Computed values

r2SCAN gives monoclinic Cu₂HgGeSe₃S in Cm, No. 8 an enthalpy of formation of -0.32 eV per atom.

r2SCAN predicts that orthorhombic K₃Y(BO₃)₂ in Pnnm, No. 58 has a G-modulus of 21 GPa and a modulus of elasticity of 57 GPa.

HSE06 gives tetragonal LaAgTiO₄ in P4/nmm, No. 129 an enthalpy of formation of -2.68 eV per atom.

r2SCAN+U gives normal spinel Mg2TiO4 in Fd-3m a bulk modulus of 166 GPa. Experiment gives it a bulk modulus of 152 GPa (cubic inverse spinel, ultrasonic measurements).

HSE06 gives monoclinic Na₂BaSi₂O₆ in P2₁, No. 4 a calculated E_g (direct) of 6.07 eV and a calculated fundamental gap including spin–orbit effects of 6.07 eV.

r2SCAN+U gives tetragonal Ag₂MnV₂O₇ in P4̄2₁m, No. 113 a magnetization M of 0.00 μ_B/atom.

r2SCAN gives tetragonal Ga₂GeO₅ in I4₁/amd, No. 141 an enthalpy of formation of -1.90 eV per atom.

a photodiode's simulation (drift-diffusion, with HSE06's gap and AMSET on r2SCAN's bands) gives cubic LaPtI in P2₁3, No. 198 (wavelength: 530, thickness: 600, diameter: 10, bias: 0.5, gap: HSE06, bands: semilocal) (remark: for evenly absorbed light, since the calculation absorbs none) a photodiode 3 dB bandwidth of 1.88 GHz and a saturation photocurrent density of 1040.1 A/cm².

Boltzmann equation in r2SCAN, with Ca's mass set to 20 gives triclinic Ca₂TiSnSi₂O₁₀ in P1̄, No. 2 (temperature: 300, mass of: Ca, mass: 20.0) an off-diagonal share of the phonon thermal conductivity at 300 K from r2SCAN Boltzmann transport with one atomic species assigned a different mass of 21.00 %, a four-phonon scattering fraction for heat-carrying modes at 300 K from the Boltzmann transport equation with r2SCAN and an altered atomic mass for one element of 21.0 %, a κ-weighted median phonon MFP at 300 K with mass substitution on one element (Boltzmann transport, r2SCAN meta-GGA) of 14.8 nm, an a-axis lattice thermal conductivity κ_lat at 300 K with mass substitution on one element (r2SCAN, phonon BTE) of 2.84 W/mK, a κ_L along b at 300 K (r2SCAN, phonon BTE, modified mass for one element) of 3.31 W/mK and a lattice thermal conductivity along the c axis at 300 K (BTE, r2SCAN, one element's mass modified) of 2.53 W/mK.

r2SCAN predicts that the (213) surface of Be2SnGeP4 in I-4 has a γ_surf of 1.12 J/m2.

r2SCAN gives a (1 0 2) slab of tetragonal ScRu₂Al in P4/mmm, No. 123 a γ_surf of 2.12 J/m2.

r2SCAN+U gives Ruddlesden–Popper Sr₃V₂O₇ (remark: the magnetic order is undecided) a largest site-resolved magnetic moment of 0.75 Bohr magnetons and a volume magnetization μ_0M of 0.00 T.

r2SCAN+rVV10 predicts that tetragonal Zn₃BeS₄ in I4̄2m, No. 121 (temperature: 300) has a c-axis phonon thermal conductivity κ_ph at T = 300 K (Boltzmann transport equation, r²SCAN meta-GGA) of 19.74 W/mK.

isotropic Eliashberg theory in r2SCAN gives orthorhombic HfZrO in Pmn2₁, No. 31 a superconducting T_c within the isotropic approximation to Eliashberg theory of 0.0 K.

r2SCAN predicts that a (0 0 1) slab of monoclinic Hf₂Ni₂P₃ in C2/m, No. 12 (NM calculation) has a work function φ of 3.19 eV.

TASK predicts that monoclinic Na₂NbF₇ in C2/c, No. 15 has a TASK-calculated energy separation between the lowest direct gap and the fundamental gap of 0.00 eV.